With HSE, we obtain for TiHf$_{2}$S$_{6}$ (C2/m) a theoretical bandgap energy of 1.27 eV. With GGA-PBEsol, we obtain for the (110) surface of Pb$_{2}$SeTe (Pmc2$_{1}$) (9.5 Å film) a theoretical bandgap energy of 0.36 eV. Measurements on bulk PbSe0.5Te0.5 (alloy, Fm-3m) find a band gap of 0.3 eV (300 K, optical gap). With GW (G0W0@PBE), we obtain for B3P2N (Cmc21) a theoretical bandgap energy of 2.50 eV. Calculations on the (110) surface of TaNbRu2 (P4/mmm) (6.4 Å film) with GGA-PBE yield a theoretical bandgap energy of 0.00 eV.